DFT results

Calculations on CuMnCl3I (P1) with DFT (PBEsol) yield a computed band gap of 0.2 eV.
Calculations on Rb2KAg3Sb2 (No. 166) (biaxial ε∥ = +2%, (10-10) plane) with GW (G₀W₀@r2SCAN) yield a computed lowest direct bandgap of 2.058 eV.
Calculations on DySH (No. 187) with DFT (PBEsol) yield a computed band gap of 0.0 eV.
With PBEsol+DMFT, we obtain for PtNi7 (No. 187) (constrained to the CoNi7 lattice) a largest persistent d-electron local moment in the paramagnet of 0.376 μB, a largest equal-time local magnetic moment of any d shell of 1.040 μB and a QP mass enhancement of 2.045.
With r2SCAN meta-GGA, we obtain for dicalcium aluminate (Ca2Al2O5) (No. 71) (remark: doubtful) a hole effective mass mh* harmonically averaged over directions of 1.602 mₑ.
Calculations on Pt2PdFe9 (No. 123) (uniaxial strain ε = -1% along [001]) with r2SCAN meta-GGA yield an electronic DOS in a window of about ±0.4 eV centered on the Fermi energy of 0.856 states/eV per atom, a spin polarization near EF of -68.49 % and a highest spin moment of any atom of 2.980 μB.
With r2SCAN+D3(BJ), we obtain for TiSn3SSe7 (P3m1) (at 2 GPa) a computed band gap of 0.2 eV.
Calculations on AgCd2GaSe4 (No. 8) with r2SCAN meta-GGA yield a V/N of 27 Å^3/atom.
With DFT (PBEsol), we obtain for BaIrRhO6 (No. 149) (under 8 GPa) a computed band gap of 0.0 eV.
Calculations on rocksalt gallium telluride ([001] axis strained by +1.5%, remaining dimensions unchanged) with vdW-DF-cx yield an electronic DOS in a window of about ±0.2 eV centered on the Fermi energy of 0.429 states/eV per atom, a ⟨vF⟩ of 10.63 10⁵ m/s, a strain energy per atom of 1.331 meV/atom and a uniaxial stress (tension positive) of 1.077 GPa.
With DFT (PBEsol), we obtain for CoNi2Hg (No. 123) (constrained to the CoNi2Zn lattice) a C12 of 239.3 GPa, a C13 of 314.2 GPa, a C33 of 402.9 GPa, a C44 of 139.1 GPa, a highest spin moment of any atom of 1.581 μB and a ν (Hill average) of 0.363.
With HISS, we obtain for Ta2MoWSi2C6 (Cm) (-1.2% biaxial strain in the (001) plane) a V/N of 12 Å^3/atom.
Calculations on Ca3Ag2Al (No. 123) with DFT (PBEsol) yield a formation energy of -0.3 eV/atom.
Calculations on TaNb2Ni2Al7 (No. 8) with DFT (PBEsol) yield a formation energy of -0.3 eV/atom.
With r2SCAN+D3(BJ), we obtain for C12H4F4Cl2Se2 (No. 2) (uniaxial strain ε = -0.5% along [010]) (remark: doubtful) a hole effective mass mh* harmonically averaged over directions of 1.031 mₑ.
With LAK, we obtain for AgInSn (No. 216) (constrained to the CuInSn lattice) an electronic DOS in a window of about ±0.2 eV centered on the Fermi energy of 0.316 states/eV per atom and a ⟨vF⟩ of 12.22 10⁵ m/s.
With vdW-DF-C09, we obtain for YCuSn2S4 (P2/m) a computed lowest direct bandgap of 0.736 eV.
Calculations on Zr3Pt2NiSi3 (No. 156) with DFT (PBEsol) (remark: doubtful) yield an ε(0) of 22.
Calculations on ordered AlAs0.75Sb0.25 (No. 121) with vdW-DF3-opt2 yield a V/N of 25 Å^3/atom.
With SCAN+rVV10, we obtain for CsRb2RhO4 (No. 119) a magnetic moment of 0.2 μB/atom.
With PET-MAD-S 1.6 (machine-learned potential), we obtain for BaHfSe3 (Amm2) a lowest zone-center optical phonon frequency (negative if imaginary) of 14.33 cm-1.
With TM, we obtain for CsCl-type RhMn a V/N of 14 Å^3/atom. Measurements on it find a volume of 14.20 Å³/atom (diffraction).
Calculations on CoNiSn (No. 189) with AM05 yield an electronic DOS in a window of about ±0.2 eV centered on the Fermi energy of 1.079 states/eV per atom.
Calculations on Au2In2Sb (No. 156) (under 3 GPa) with r2SCAN meta-GGA yield a unit cell dimension a of 4.399 Å, a cell parameter along the c axis of 7.019 Å, a mass density of 10.52 g/cm³, an average nearest-neighbor distance of 2.802 Å, a min. Au–1NN distance of 2.717 Å and a first-shell Au bond distance (max.) of 2.896 Å.
With WC, we obtain for ScSiGe (No. 63) (remark: doubtful: it includes the strain energy of another functional's geometry) a formation energy of -0.5 eV/atom.
With HSEsol, we obtain for Sr4CaCd (P4/mmm) a B0 of 16 GPa.
Calculations on Hf2SnSe6 (No. 12) with r2SCAN+rVV10 yield a computed lowest direct bandgap of 1.115 eV.
With r2SCAN meta-GGA, we obtain for mu-Nb6Fe7 (R-3m) a mass density of 8.361 g/cm³, an average nearest-neighbor distance of 2.573 Å, a unit cell dimension a of 4.916 Å, a cell parameter along the c axis of 27.00 Å and a mean first-shell distance at the Fe site of 2.665 Å.
With HSE06 hybrid DFT, we obtain for CoWAs2 (No. 194) an electronic DOS in a window of about ±0.2 eV centered on the Fermi energy of 0.376 states/eV per atom, a Voigt–Reuss–Hill shear modulus of 114.9 GPa, an E_VRH of 289.5 GPa, a C11 of 313.2 GPa, a C12 of 126.5 GPa and a C13 of 149.4 GPa.
With PET-OMat-S (machine-learned potential), we obtain for Cu6InSn (No. 187) (under biaxial strain of +1.5% in the (0001) plane, other dimensions fixed) a strain energy per atom of 4.276 meV/atom and a ⟨σ∥⟩ (tension positive) of 3.116 GPa.
Calculations on TaCoPd6 (No. 187) with PET-OMat-S (machine-learned potential) yield a B0 of 184 GPa.
With rigid-ion Morse (force field), we obtain for Ba3NiO4 (No. 167) (biaxial ε∥ = +0.5%, (0001) plane) a V/N of 19 Å^3/atom.